According to r2SCAN, Ba3Fe3O8 (P-3m1, No. 164) (remark: the magnetic order is undecided) has a largest atomic moment of 3.75 μB, a magnetisation of 0.22 T, a size of the spin polarisation at Fermi level of 100 % and a lead of parallel spins over the best other order of -176 meV per magnetic atom.

At the r2SCAN+U level, MnPd3O4 (P-43n) shows a largest atomic moment of 4.21 μB, a magnetisation of 0.00 T, a size of the spin polarisation at Fermi level of 0.0 % and a lead of parallel spins over the best other order of -17 meV per magnetic atom.

According to r2SCAN+rVV10, Tl3Ti3I14 (P-1) (remark: the magnetic order is undecided) has a largest atomic moment of 0.90 μB, a magnetisation of 0.02 T and a lead of parallel spins over the best other order of 0.0 meV per magnetic atom.

At the r2SCAN level, RbU2O6 (Cmcm, No. 63) shows a largest atomic moment of 0.87 μB, a magnetisation of 0.00 T and a lead of parallel spins over the best other order of 0.0 meV per magnetic atom.

According to r2SCAN+rVV10, U2CoSb4 (P-4m2, No. 115) has a largest atomic moment of 2.27 μB, a magnetisation of 0.00 T and a size of the spin polarisation at Fermi level of 0.0 %. When UCo0.5Sb2 (alloy, P4/nmm) is measured, the saturation moment per atom is 0.3171 μB (1.9 K, spontaneous magnetization along the easy axis).

At the r2SCAN+U+rVV10 level, ordered MnI1.5Cl0.5 (C2, No. 5) shows a largest atomic moment of 4.32 μB, a magnetisation of 0.00 T and a lead of parallel spins over the best other order of -35 meV per magnetic atom.

At the r2SCAN level, VRh2Pd2 (Cmmm, No. 65) shows a largest atomic moment of 0.74 μB, a magnetisation of 0.00 T, a size of the spin polarisation at Fermi level of 0.0 % and a lead of parallel spins over the best other order of -6 meV per magnetic atom.

At the r2SCAN+U level, MnFeO2(OH)2 (P21, No. 4) shows a largest atomic moment of 3.90 μB, a magnetisation of 0.00 T and a lead of parallel spins over the best other order of -133 meV per magnetic atom.

According to r2SCAN, ZrFe4Si2 (Pnnm, No. 58) has a largest atomic moment of 2.58 μB, a magnetisation of 1.15 T, a size of the spin polarisation at Fermi level of 4 % and a lead of parallel spins over the best other order of 4 meV per magnetic atom.

At the r2SCAN+U level, tetragonal spinel CoV2O4 shows a largest atomic moment of 2.47 μB, a magnetisation of 0.16 T and a lead of parallel spins over the best other order of -55 meV per magnetic atom. When CoV2O4 (spinel, Fd-3m) is measured, the saturation moment per atom is 0.19 μB (4.2 K). When CoV2O4 (spinel, ferrimagnetic, Fd-3m) is measured, the ordered moment is 3.05 μB (for Co, 5 K, neutron diffraction).

According to r2SCAN+U, SnVF5 (Ima2, No. 46) has a largest atomic moment of 1.54 μB, a magnetisation of 0.00 T and a lead of parallel spins over the best other order of -2 meV per magnetic atom.

According to r2SCAN+U, CaCo2MnO6 (Cmcm, No. 63) (remark: the magnetic order is undecided) has a largest atomic moment of 2.64 μB, a magnetisation of 0.31 T and a lead of parallel spins over the best other order of 0.0 meV per magnetic atom.

At the r2SCAN+U level, K2NiF5 (P4/mmm) shows a largest atomic moment of 0.91 μB, a magnetisation of 0.00 T and a lead of parallel spins over the best other order of -80.7 meV per magnetic atom.

According to r2SCAN, MnPtO4 (Cmmm, No. 65) has a largest atomic moment of 2.42 μB, a magnetisation of 0.00 T, a size of the spin polarisation at Fermi level of 0.0 % and a lead of parallel spins over the best other order of -12 meV per magnetic atom.

At the r2SCAN level, Ba2TiWO6 (Fm-3m, No. 225) shows a largest atomic moment of 0.12 μB, a magnetisation of 0.04 T and a size of the spin polarisation at Fermi level of 10 %.

At the r2SCAN level, NaMn4AsS3 (Pmm2, No. 25) shows a largest atomic moment of 3.89 μB, a magnetisation of 0.00 T and a lead of parallel spins over the best other order of -486 meV per magnetic atom.

According to r2SCAN, silver(II) fluoride (C2/c, No. 15) has a largest atomic moment of 0.36 μB, a magnetisation of 0.00 T and a lead of parallel spins over the best other order of -36 meV per magnetic atom. Measurements on AgF2 (orthorhombic, Pbca) find an ordered moment of 0.66 μB (for Ag, 4.2 K).

At the r2SCAN level, Ca2Rh3O7 (C2/m, No. 12) (remark: the magnetic order is undecided) shows a largest atomic moment of 0.42 μB, a magnetisation of 0.09 T, a size of the spin polarisation at Fermi level of 100 % and a lead of parallel spins over the best other order of -1 meV per magnetic atom.

According to r2SCAN+rVV10, TcOCl2·2H2O (I222, No. 23) (remark: the magnetic order is undecided) has a largest atomic moment of 0.08 μB, a magnetisation of 0.02 T, a size of the spin polarisation at Fermi level of 41 % and a lead of parallel spins over the best other order of -13 meV per magnetic atom.

At the r2SCAN level, YNi3 (R-3m) shows a largest atomic moment of 0.38 μB, a magnetisation of 0.13 T, a size of the spin polarisation at Fermi level of 36 % and a lead of parallel spins over the best other order of 4 meV per magnetic atom. In the lab, it shows an ordered moment of 0.057 μB (for Ni, neutron diffraction) and a saturation moment per atom of 0.03 μB (magnetic measurement).

According to r2SCAN+rVV10, UNS (P4/nmm, No. 129) has a largest atomic moment of 1.02 μB, a magnetisation of 0.25 T, a size of the spin polarisation at Fermi level of 100 % and a lead of parallel spins over the best other order of 12 meV per magnetic atom.

According to r2SCAN+U, LiV4O8 (Cc, No. 9) has a largest atomic moment of 1.31 μB, a magnetisation of 0.48 T and a lead of parallel spins over the best other order of 31 meV per magnetic atom.

According to PBE, NbFeGe (P-62m, No. 189) has a largest atomic moment of 1.86 μB, a magnetisation of 0.00 T, a size of the spin polarisation at Fermi level of 0.0 % and a lead of parallel spins over the best other order of -40 meV per magnetic atom.

At the r2SCAN level, westerveldite (iron arsenide) shows a largest atomic moment of 2.02 μB, a magnetisation of 0.00 T, a size of the spin polarisation at Fermi level of 0.0 % and a lead of parallel spins over the best other order of -148 meV per magnetic atom. Experiment gives it an ordered moment of 0.5 μB (MnP type, for Fe, double helix magnetic order).

At the r2SCAN level, Ag2FeGeSe4 (Pmn21, No. 31) shows a largest atomic moment of 3.31 μB, a magnetisation of 0.00 T and a lead of parallel spins over the best other order of -8 meV per magnetic atom.

According to PBE, Ba2CrOsO6 (Fm-3m, No. 225) has a largest atomic moment of 2.06 μB and a magnetisation of 0.00 T.

At the r2SCAN+U+rVV10 level, Sr2MnO3F (P4/nmm, No. 129) shows a largest atomic moment of 3.15 μB, a magnetisation of 0.00 T and a lead of parallel spins over the best other order of -6.5 meV per magnetic atom.

According to r2SCAN+rVV10, Ca6NiMn2N6 (R-3, No. 148) has a largest atomic moment of 1.66 μB, a magnetisation of 0.00 T and a lead of parallel spins over the best other order of -83 meV per magnetic atom.

According to r2SCAN, K2O3(ClO4) (Cmcm, No. 63) (remark: the magnetic order is undecided) has a largest atomic moment of 0.31 μB, a magnetisation of 0.08 T and a lead of parallel spins over the best other order of 0.0 meV per magnetic atom.

According to r2SCAN, EuIrSn2 (Cmcm) has a largest atomic moment of 6.77 μB, a magnetisation of 0.00 T, a size of the spin polarisation at Fermi level of 0.0 % and a lead of parallel spins over the best other order of -1 meV per magnetic atom.

At the r2SCAN level, PuCm2O5 (R-3m, No. 166) shows a largest atomic moment of 6.31 μB, a magnetisation of 0.00 T and a lead of parallel spins over the best other order of -11 meV per magnetic atom.

According to r2SCAN+U+rVV10, MnCl2·2H2O (C2/m, No. 12) has a largest atomic moment of 4.21 μB, a magnetisation of 0.00 T and a lead of parallel spins over the best other order of -3 meV per magnetic atom.